Simulation summary

RbHgAlF<sub>6</sub> (P312), on the lattice of RbHgGaF6; r2SCAN (remark: without LO-TO splitting); highest zone-center phonon frequency: 548 cm⁻¹
PdAl (P2<sub>1</sub>3), +1% biaxial strain in the (001) plane; MEAM (force field) (remark: without LO-TO splitting); highest zone-center phonon frequency: 314 cm⁻¹
RbCdInBr<sub>6</sub> (P312); PET-OMAD-S (machine-learned potential) (remark: without LO-TO splitting); highest zone-center phonon frequency: 185 cm⁻¹
WSeTe (P-3m1); rVV10 (remark: without LO-TO splitting); highest zone-center phonon frequency: 242 cm⁻¹
CS2 (Cmce), at 3 GPa; rVV10 (remark: without LO-TO splitting); highest zone-center phonon frequency: 1509 cm⁻¹ [experiment: CS2 (Cmce) at ambient pressure: highest zone-centre phonon 1530 cm⁻¹ (ATR infrared)]
TiAgF6 (P-1), +1% biaxial strain in the (001) plane; HISS (remark: without LO-TO splitting); highest zone-center phonon frequency: 685 cm⁻¹
CuCd2GaSe4 (I-42m); r2SCAN (remark: without LO-TO splitting); highest zone-center phonon frequency: 229 cm⁻¹
Pb<sub>5</sub>SnTe<sub>6</sub> (C2/m), +1.5% biaxial strain in the (100) plane; GFN1-xTB (tight binding) (remark: without LO-TO splitting); highest zone-center phonon frequency: 169 cm⁻¹
Mg<sub>2</sub>HgBe<sub>2</sub>S<sub>5</sub> (I-4m2), at 1.5 GPa; r2SCAN (remark: without LO-TO splitting); highest zone-center phonon frequency: 580 cm⁻¹
ordered In<sub>0.75</sub>Ga<sub>0.25</sub>Se<sub>0.5</sub>S<sub>0.5</sub> (R3m), at 1.5 GPa; rVV10 (remark: without LO-TO splitting); highest zone-center phonon frequency: 279 cm⁻¹
In<sub>6</sub>Al<sub>2</sub>O (Fm-3m); r2SCAN (remark: without LO-TO splitting); highest zone-center phonon frequency: 195 cm⁻¹
TaNi<sub>2</sub>Si<sub>2</sub> (I4/mmm); PET-OMat-S (machine-learned potential) (remark: without LO-TO splitting); highest zone-center phonon frequency: 544 cm⁻¹
Hf<sub>4</sub>FeNi (P4/mmm), on the lattice of Ti4FeNi; PET-OMat-S (machine-learned potential) (remark: without LO-TO splitting); highest zone-center phonon frequency: 265 cm⁻¹
ordered SnS<sub>0.4</sub>Se<sub>0.4</sub>Te<sub>0.2</sub> (R3m), +2.4% biaxial strain in the (10-10) plane; PBEsol (remark: without LO-TO splitting); highest zone-center phonon frequency: 205 cm⁻¹
RuPt2Au (P4/mmm); PET-OMAD-S (machine-learned potential) (remark: without LO-TO splitting); highest zone-center phonon frequency: 225 cm⁻¹
KLaPbF<sub>6</sub> (P3); r2SCAN (remark: without LO-TO splitting); highest zone-center phonon frequency: 398 cm⁻¹